CsC4O3N2H4I (P-1): calculated and measured properties

Volume
- calculated, r2SCAN: 15.82 Å³/atom
- lab: 15.54 Å³/atom (293 K, diffraction)